formula, space group, system, theory, remark, result, measured
ThAu, Cmcm, -, LDA+SOC, -, N(E) within ~0.2 eV of E_F 1.078 states/eV per atom; average v_F 2.958 10⁵ m/s, -
PdNiGeSi, Pmn21, -, rSCAN, -, N(E) within ~0.2 eV of E_F 0.262 states/eV per atom, -
PbCdS2, P4/mmm, -, WC, -, N(E) within ~0.2 eV of E_F 0.141 states/eV per atom, -
TiHfCN, P4/mmm, -0.8% biaxial strain in the (100) plane, r²SCAN, -, N(E) within ~0.2 eV of E_F 0.289 states/eV per atom; average v_F 6.846 10⁵ m/s; E_strain 2.822 meV atom⁻¹; mean in-plane stress (negative in compression) -5.080 GPa, -
NbMo3N4, P-3m1, on the lattice of HfMo3N4, GGA-PBE, -, N(E) within ~0.2 eV of E_F 0.473 states/eV per atom, -
Ge2Ga2Te5, P-3m1, -, DFT-LDA, -, N(E) within ~0.2 eV of E_F 0.356 states/eV per atom, -
AlAgCu, Imma, on the lattice of MgAgCu, rev-vdW-DF2, -, N(E) within ~0.2 eV of E_F 0.303 states/eV per atom, -
NbMoN2, P-3m1, at 5 GPa, GGA-PBEsol, -, N(E) within ~0.2 eV of E_F 0.346 states/eV per atom, -
W4MoN5, P-6m2, +1% uniaxial strain along [0001], GGA-PBEsol, -, N(E) within ~0.2 eV of E_F 0.563 states/eV per atom; E_strain 1.692 meV atom⁻¹; uniaxial stress (tension positive) 5.679 GPa, -
InFeSeTe, P3m1, -, r²SCAN, -, N(E) within ~0.2 eV of E_F 0.429 states/eV per atom; spin polarisation in the vicinity of the Fermi level -50.59 %; largest local magnetic moment (spin contribution) 2.854 Bohr magnetons, -
ReTeSe, -, nanosheet, GGA-PBE, -, N(E) within ~0.2 eV of E_F 0.631 states/eV per atom; mean 2D Young's modulus 94.02 N/m, -
Ag3CuNi2Sn2, P-4m2, -1.6% biaxial strain in the (001) plane, GGA-PBEsol, -, N(E) within ~0.2 eV of E_F 0.451 states/eV per atom; E_strain 2.204 meV atom⁻¹; mean in-plane stress (negative in compression) -1.277 GPa, -
rutile WO2, P42/mnm, -, GGA-PBEsol, doubtful, N(E) within ~0.2 eV of E_F 0.228 states/eV per atom, -
Fe4Co3Pt, Cmmm, -, GGA-PBEsol, -, N(E) within ~0.2 eV of E_F 0.991 states/eV per atom; spin polarisation in the vicinity of the Fermi level -69.15 %; largest local magnetic moment (spin contribution) 2.796 Bohr magnetons, -
AuBiS2, P3m1, on the lattice of AuBiSe2, GGA-PBEsol, -, N(E) within ~0.2 eV of E_F 0.241 states/eV per atom; average v_F 3.881 10⁵ m/s, -
Pt (platinum), -, -, LAK, -, N(E) within ~0.2 eV of E_F 1.871 states/eV per atom; average v_F 4.002 10⁵ m/s; polycrystalline shear modulus in the Voigt-Reuss-Hill approximation 30.65 GPa; Hill-averaged Young's modulus 87.68 GPa; elastic modulus C11 248.3 GPa; elastic modulus C12 190.0 GPa, "shear modulus = 62.2 GPa, Young's modulus = 168 GPa (293 K), C11 = 346.7 GPa (cubic, single crystal), C12 = 245.8 GPa (single crystal, 300 K, inelastic X-ray scattering)"
Ag2PdPbO4, I-4m2, -, DFT-LDA, -, N(E) within ~0.2 eV of E_F 0.420 states/eV per atom, -
B2 rhodium aluminide, Pm-3m, -, WC, -, N(E) within ~0.2 eV of E_F 0.262 states/eV per atom; average v_F 5.212 10⁵ m/s, -
Zn3CSe, Pmmm, -, rSCAN, -, N(E) within ~0.2 eV of E_F 0.121 states/eV per atom, -
NiSi, Cmmm, on the lattice of TiSi, GGA-PBE, -, N(E) within ~0.2 eV of E_F 0.831 states/eV per atom; largest local magnetic moment (spin contribution) 0.000 Bohr magnetons, -
IrAg, P-6m2, -, GGA-PBEsol, -, N(E) within ~0.2 eV of E_F 1.247 states/eV per atom, -
HfZr3, Pmmm, -, GGA-PBE, -, N(E) within ~0.2 eV of E_F 1.531 states/eV per atom; average v_F 3.670 10⁵ m/s, -
WGe2O6, C222, -, GGA-PBEsol, -, N(E) within ~0.2 eV of E_F 0.192 states/eV per atom, -
SbBa3, Fm-3m, -, SCAN, -, N(E) within ~0.2 eV of E_F 1.409 states/eV per atom; average v_F 3.572 10⁵ m/s, -